DFT results

1. Sn2SSe2Te (space group P3m1, No. 156): SCAN+rVV10 calculated band gap 0.00 eV
2. SrCuInSe3 (space group P21/m, No. 11): DFT-HSE06 calculated band gap 1.10 eV
3. TaRu5 (space group P4/mmm): DFT-r2SCAN calculated band gap 0.00 eV
4. Sr2Ag (space group Pnnm, No. 58), at 1 GPa: DFT-HSE06 calculated band gap 0.00 eV
5. ordered Sc0.5Ga0.5N (space group R-3m, No. 166), +1% uniaxial strain along [0001]: DFT-HSE06 calculated band gap 2.62 eV
6. Lu4C3 (space group I-43d), on the lattice of Sc4C3: DFT-r2SCAN (remark: doubtful: the gap is so narrow that the bands may be crossed or inverted) calculated band gap 0.12 eV
7. Cu2Sb-type MnAlGe (space group P4/nmm), +1% biaxial strain in the (110) plane: rev-vdW-DF2 calculated band gap 0.00 eV [measured: unstrained MnAlGe (P4/nmm): band gap 0 eV (metallic, no gap)]
8. Ge4SnS3Se2 (space group Imm2, No. 44): DFT-PBEsol calculated band gap 0.00 eV